First-principles data

Q: What does r2SCAN give for tetragonal PtCdS₂ [P4/mmm]?
A: The density of states within about 0.2 eV of the Fermi level is 0.279 states/eV per atom and the mean Fermi velocity is 9.601 10⁵ m/s.

Task: estimate the MS2 result for trigonal CdZn₅S₄Se₂ [P3m1] (under uniaxial strain of +1.6% in the [11̄00] direction).
Answer: mean electron effective mass 0.16 m_e

Task: estimate the PBE result for rhombohedral Al₂PAs [R3m] (at 1 gigapascals).
Answer: volume 21.9 Å³/atom

Q: What does PET-OMat-S (machine-learned potential) give for trigonal VMoN₂ [P3̄m1]?
A: The lowest optical phonon at the zone centre (negative if imaginary) is 200.4 cm⁻¹.

Task: estimate the PET-MAD-S 1.6+D3(BJ) (machine-learned potential) result for cubic Cs₂PdCl₆ [Fm3̄m].
Answer: lowest optical phonon at the zone centre (negative if imaginary) 71.35 cm⁻¹

Q: What does LAK give for monoclinic NaHTeO₄ [P2₁/c]?
A: The mean electron effective mass is 0.52 m_e.

Q: What does PBEsol give for AuAlSe2 [P3m1]?
A: The density of states within about 0.2 eV of the Fermi level is 0.255 states/eV per atom and the mean Fermi velocity is 2.472 10⁵ m/s.

Q: What does PBEsol give for monoclinic ZrGeSi₂O₈ [C2/m] (at 2 gigapascals)?
A: The calculated band gap is 3.01 eV.

Task: estimate the HSE06@PBE result for A-type Y₂O₃ [P3̄m1].
Answer: calculated smallest direct gap 6.190 eV
Experiment gives Y2O3 (cubic, Ia-3) a band gap of 5.6 eV.

Q: What does r2SCAN give for RbMnF5 [Pmc21]?
A: The largest spin moment on one atom is 2.800 μB.

Task: estimate the HSE06@PBE result for rhombohedral PbZnSe₂ [R3m].
Answer: calculated band gap 1.01 eV

Q: What does WC give for MoSn [P213] (remark: doubtful: it includes the strain energy of another functional's geometry)?
A: The formation energy is 0.24 eV/atom.

Task: estimate the PET-OMAD-S (machine-learned potential) result for monoclinic Ge₅SiN₈ [Pm].
Answer: volume 12.0 Å³/atom

Task: estimate the PBEsol result for tetragonal Hf₃ZrO₈ [I4̄2m] (under uniaxial strain of -1% in the [001] direction).
Answer: mean electron effective mass 0.78 m_e

Q: What does PET-MAD-S 1.6 (machine-learned potential) give for Ge2HfN4 [P21/m]?
A: The volume is 13.6 Å³/atom.

Task: estimate the PBEsol result for SnSi7Ge8 [P-4m2] (remark: doubtful: the gap is so narrow that the bands may be inverted).
Answer: hole mass (harmonic mean over directions) 0.137 m_e

Q: What does PBE give for HfTi4C2N3 [Imm2] (-1% biaxial strain in the (001) plane)?
A: The density of states within about 0.2 eV of the Fermi level is 0.324 states/eV per atom, the energy relative to the unstrained cell is 3.942 meV/atom and the mean in-plane stress, positive in tension is -6.019 GPa.

Q: What does SevenNet-0 (machine-learned potential) give for tetragonal Zr₃HfO₈ [P4̄m2] ((110) in-plane biaxial strain of -1.5%)?
A: The energy relative to the unstrained cell is 5.503 meV/atom and the mean in-plane stress, positive in tension is -5.155 GPa.

Q: What does PBEsol give for cubic WMoO₆ [Fm3̄m]?
A: The volume is 13.7 Å³/atom.

Task: estimate the MEAM (force field) result for ZrGa2-type TiAl₂.
Answer: lowest optical phonon at the zone centre (negative if imaginary) 180.9 cm⁻¹

Q: What does PBE give for monoclinic Ir₂PtCoSi₄ [Pm]?
A: The mean distance from the Co site to its 10 nearest neighbours is 2.600 Å.

Task: estimate the MACE-MPA-0 (machine-learned potential) result for trigonal Cu₃In₅Al [P3m1].
Answer: formation energy 0.00 eV/atom

Task: estimate the PET-OMat-S+D3(BJ) (machine-learned potential) result for 2H-ScCuO2 [P63/mmc] (-1.2% biaxial strain in the (10-10) plane).
Answer: volume 12.6 Å³/atom
In experiments on unstrained ScCuO2 (P63/mmc), the volume is 12.77 Å³/atom (100 K, diffraction).

Q: What does TPSS give for hexagonal TiP [P6₃/mmc] (remark: doubtful: it includes the strain energy of another functional's geometry)?
A: The formation energy is -1.24 eV/atom.
In experiments on TiP (P63/mmc), the formation enthalpy is -283 kJ/mol (hexagonal, 298 K).